- HfNbC2(10-10) surface (space group R-3m, #166), 3.7 Å thick film: DFT (PBEsol) average nearest-neighbor distance ⟨dNN⟩ 2.114 angstrom, slab thickness d between the centres of the outermost atoms 2.390 angstrom, separation of the closest pair of atoms 2.047 angstrom
- Mg3ZnCdO5 (space group P2/m, #10): SevenNet-0 (machine-learned potential) cell volume per atom 10.6 Å^3/atom
- GeSi3 (space group C2/m, #12): AM05 computed Eg 0.47 eV
- alpha-BeBr2: PBE+D3(BJ) lattice parameter a 5.516 angstrom, b 10.44 angstrom, unit-cell edge length c 5.516 angstrom; vs experiment: a = 5.569, b = 10.405, c = 5.543 Å (diffraction, on the paper's own axes)
- MgZn7O8 (space group P3m1), N substituting for O (site 8 of 8), 4.17% N: DFT (PBEsol) lattice parameter a 3.244 angstrom, unit-cell edge length c 20.84 angstrom, average nearest-neighbor distance at the 4-coordinate dopant site 1.958 angstrom, relative change in volume per atom 0.079 %
- rock-salt BaS (space group Fm-3m), N substituting for S, 6.25% N: DFT (PBE) total spin moment ms of the cell 1 μ_B
- rhombohedral Bi: PBE+D3(BJ) computed Eg 0.00 eV; vs experiment: smallest direct gap = 0.01 eV (semimetal, gap at L point, approximate)
- Cs3BrI2(100) surface (space group Cmmm, #65), 6.3 Å thick film: DFT (PBEsol) surface energy 0.12 J/m^2
- Sc2S3(010) surface (space group C2/m, #12), 16.4 Å thick film: vdW-DF-cx electron affinity χ 4.21 eV
- Hf2Sn2SeS7 (space group P1, #1): DFT (PBE) ΔE_mix vs. Pc HfSnS4 and Pc HfSnSe4 8.847 meV/atom
- MoCrC2(10-10) surface (space group P-3m1, #164), 9.7 Å thick film: rev-vdW-DF2 (remark: doubtful) WF 4.82 eV
- NbC (space group P63/mmc, #194): DFT (PBE) lattice parameter a 3.118 angstrom, unit-cell edge length c 5.346 angstrom